Calculated properties

HSE06 run on A15 Cr3Ir, Al on the Ir site (AlIr), 1 in 8 finished: N(E) within ~0.4 eV of EF = 0.736 states/eV per atom
PBEsol run on monoclinic FeIrPt6 (space group C2/m, no. 12), Mn on the Fe site (MnFe), 1 in 4 finished: N(E) within ~0.4 eV of EF = 0.975 states/eV per atom, spin polarisation of the electronic states near the Fermi level = 12.26 %, total spin moment ms of the cell = 17.33 μ_B, largest on-site spin moment = 3.423 μ_B
SOGGA run on La3Au8Al3 (space group P-1) finished: N(E) within ~0.4 eV of EF = 0.518 states/eV per atom
r²SCAN+SOC run on tetragonal Pt2CuZn (space group P4/mmm, no. 123), Cd on the Zn site (CdZn), 1 in 8 (remark: doubtful: the average over energy may be far from the value at the Fermi level itself, and can even change the other way) finished: N(E) within ~0.4 eV of EF = 0.503 states/eV per atom
HSE03 run on cubic TiV3 (space group Fm-3m, no. 225), neutral vanadium on the Ti site, 32-atom cell finished: N(E) within ~0.4 eV of EF = 1.431 states/eV per atom
r²SCAN+rVV10 run on Ti3Sn (space group Cmcm) finished: N(E) within ~0.4 eV of EF = 1.011 states/eV per atom
r2SCAN run on Ti5Si3 (space group P63/mcm), V substituting for Si, 1 in 12 finished: N(E) within ~0.4 eV of EF = 0.727 states/eV per atom
r²SCAN+SOC run on tetragonal BaMg6Sn2 (space group P4/mmm, no. 123), Li on the Mg site (LiMg) (14-fold site), 1 in 24 finished: N(E) within ~0.4 eV of EF = 0.294 states/eV per atom
BLYP run on LaRh4Sn6 (space group I-42m) finished: N(E) within ~0.4 eV of EF = 0.459 states/eV per atom
PBEsol run on monoclinic Ba3NiRu2Ir3Sb4As2 (space group C2, no. 5) finished: N(E) within ~0.4 eV of EF = 0.601 states/eV per atom, Ba3NiRu2Ir3As6–Ba3NiRu2Ir3Sb6 mixing energy (F222 endmembers as reference) = 9.703 meV per atom
LDA run on monoclinic Y3Al2S6 (space group C2/m, no. 12) finished: N(E) within ~0.4 eV of EF = 0.498 states/eV per atom
LDA run on cubic FeAl (space group Pm-3m, no. 221), Ru on the Fe site (RuFe), 1 in 16 finished: N(E) within ~0.4 eV of EF = 1.252 states/eV per atom, spin polarisation of the electronic states near the Fermi level = -53.23 %, total spin moment ms of the cell = 10.62 μ_B, largest on-site spin moment = 0.821 μ_B
r²SCAN+SOC run on orthorhombic Zr4SiC2 (space group Cmcm, no. 63) finished: N(E) within ~0.4 eV of EF = 0.455 states/eV per atom
HISS run on monoclinic TaW3S4Se4 (space group Cm, no. 8), Sb on the Se site (SbSe) (site 4 of 4), 1 in 8 finished: N(E) within ~0.4 eV of EF = 0.153 states/eV per atom
PBEsol run on trigonal W2MoSiC4 (space group P3m1, no. 156), neutral Si on the Mo site (SiMo), 32-atom cell finished: N(E) within ~0.4 eV of EF = 0.478 states/eV per atom
HSE06 run on monoclinic Ba8Pt3Pd2 (space group C2/m, no. 12) finished: N(E) within ~0.4 eV of EF = 0.445 states/eV per atom
HSE06 run on tetragonal ZrRh2Cu (space group P4/mmm, no. 123), neutral interstitial C (C_i), 32-atom cell finished: N(E) within ~0.4 eV of EF = 0.202 states/eV per atom
HSE06 run on orthorhombic TaFeSi (space group Pnma, no. 62), Mo on the Ta site (MoTa), 1 in 8 finished: N(E) within ~0.4 eV of EF = 0.338 states/eV per atom
r2SCAN run on hexagonal Ti5Sn3 (space group P63/mcm, no. 193), As on the Sn site (AsSn), 8.33% As finished: N(E) within ~0.4 eV of EF = 0.820 states/eV per atom
LDA run on Nb4B2SnAs (space group P-6m2) finished: N(E) within ~0.4 eV of EF = 0.362 states/eV per atom
TM run on Nb2Mn3Pt (space group R-3m) finished: N(E) within ~0.4 eV of EF = 1.044 states/eV per atom
PBEsol run on MnGe (space group P213) finished: N(E) within ~0.4 eV of EF = 0.694 states/eV per atom, spin polarisation of the electronic states near the Fermi level = -3.49 %, largest on-site spin moment = 1.974 μ_B; vs experiment: ordered moment = 1.81 μB (B20, for Mn, neutron powder diffraction)
HSE06 run on tetragonal AuCu2Zn (space group P4/mmm, no. 123), neutral Cu vacancy (VCu), 32-atom cell finished: N(E) within ~0.4 eV of EF = 0.240 states/eV per atom
BEEF-vdW run on tetragonal La2Ni3ZnSi4 (space group P-4m2, no. 115), neutral Si self-interstitial (Si_i), 30-atom cell finished: N(E) within ~0.4 eV of EF = 0.367 states/eV per atom
HSE06 run on FeCoNi4S8 (space group I-4m2), N substituting for S (next to 1 Co and 3 Ni), 1 in 16 finished: N(E) within ~0.4 eV of EF = 0.301 states/eV per atom
r²SCAN+SOC run on monoclinic CaNbSi2O7 (space group C2, no. 5), neutral interstitial H (H_i), 33-atom cell finished: N(E) within ~0.4 eV of EF = 0.421 states/eV per atom
PBEsol run on monoclinic AgBi2F8 (space group C2/m, no. 12), neutral F vacancy (VF) (next to 2 Ag), 33-atom cell finished: N(E) within ~0.4 eV of EF = 0.167 states/eV per atom
vdW-DF2 run on monoclinic AgCu2 (space group Cm, no. 8), Co on the Cu site (CoCu) (site 3 of 6), 1 in 24 finished: N(E) within ~0.4 eV of EF = 0.356 states/eV per atom, spin polarisation of the electronic states near the Fermi level = -15.61 %, total spin moment ms of the cell = 1.262 μ_B, largest on-site spin moment = 1.314 μ_B
HSE12s run on Ti8ZnSb2 (space group P-1), neutral Ti vacancy (site 3 of 4), 33-atom cell (remark: doubtful: the average over energy may be far from the value at the Fermi level itself, and can even change the other way) finished: N(E) within ~0.4 eV of EF = 0.780 states/eV per atom
BLYP run on tetragonal RuRhPt2Al4 (space group P4mm, no. 99) finished: N(E) within ~0.4 eV of EF = 0.293 states/eV per atom
HSE12 run on tetragonal La5Ag2Sb (space group I4/mcm, no. 140), Li on the Ag site (LiAg), 1 in 8 finished: N(E) within ~0.4 eV of EF = 0.798 states/eV per atom
HSE06 run on tetragonal Zr2InGa2 (space group P4/mbm, no. 127), Pb on the Ga site (PbGa), 1 in 12 finished: N(E) within ~0.4 eV of EF = 0.400 states/eV per atom